Compound & Symmetry & System & Theory & Remark & Result & experiment \\
\hline
SrCa4CdS6 & C2/m & - & r²SCAN & doubtful & m$_e$* 0.47 m0 & - \\
KSbTe$_2$ & R3m & - & GGA-PBEsol & without LO-TO splitting & ω$_{max}$(Γ) 158 cm^-1 & - \\
IrC & P63/mmc & on the lattice of IrB & WC & - & DOS near E$_F$ (about ±0.2 eV) 0.743 states/eV per atom & - \\
ordered Be$_2$Zr$_{0.5}$Ti$_{0.5}$ & Immm & (001) plane strained biaxially by +1% & HSE & without LO-TO splitting & ω$_{max}$(Γ) 627 cm^-1 & - \\
GaBP$_2$ & P-4m2 & - & MGGAC & - & directional harmonic mean hole mass ⟨1/m$_h$*⟩⁻¹ 0.280 m0 & - \\
MgZnO2 & P-3m1 & - & TPSS & - & computed direct band gap 2.000 eV & MgZnO2 (alloy, P63mc): band gap = 4.5 eV (film) \\
CdGeTeO6 & P312 & - & GGA-PBEsol & - & bulk elastic modulus 130 GPa & - \\
Sc2TiMnAu8 & I4/mmm & - & GGA-PBEsol & - & frequency of the lowest Γ-point optical mode (negative values denote imaginary frequencies) 44.98 cm^-1 & - \\
AlRhF$_6$ & R-3 & - & GGA-PBEsol & - & elastic stiffness coefficient c$_{33}$ 129.1 GPa; elastic stiffness coefficient c$_{44}$ 77.11 GPa; polycrystalline Poisson's ratio ν (Hill average) 0.137; longitudinal sound speed in the polycrystalline material 4.984 km s⁻¹; transverse acoustic velocity v$_T$ in polycrystalline form 3.234 km s⁻¹; θ$_D$^el 471.4 K & - \\
PbNbNO2 & I4cm & - & r²SCAN & - & directional harmonic mean hole mass ⟨1/m$_h$*⟩⁻¹ 0.424 m0; frequency of the highest optical mode at Γ in the computed cell 900.0 cm^-1 & - \\
BaCaPI & R3m & - & WC & - & computed E$_{gap}$ 1.43 eV & - \\
ordered In$_{0.5}$Ga$_{0.5}$Te & R3m & - & rVV10 & - & volume 34.2 A^3/atom & - \\
ScIr$_3$B$_2$ & P6/mmm & - & MACE-MPA-0 (machine-learned potential) & - & volume 12.9 A^3/atom & - \\
δ-NbNi$_3$ & - & under uniaxial strain of +1% in the [010] direction & r²SCAN & - & lattice parameter along the a axis 4.206 Å; unit-cell parameter b 5.115 Å; unit-cell parameter c 4.496 Å; theoretical density 9.236 g/cm3; nearest-neighbor distance averaged over all atoms 2.509 Å; smallest first-neighbour distance of nickel 2.495 Å & NbNi3 (Pmmn): a = 4.25, b = 5.11, c = 4.54 Å (diffraction, on the paper's own axes) \\
In5GaP4Sb2 & C222 & - & r2SCAN+rVV10 & - & heat of formation -0.26 eV per atom & - \\
SrN$_6$ & Fddd & P = 7.5 GPa & HSE & without LO-TO splitting & ω$_{max}$(Γ) 2275 cm^-1 & - \\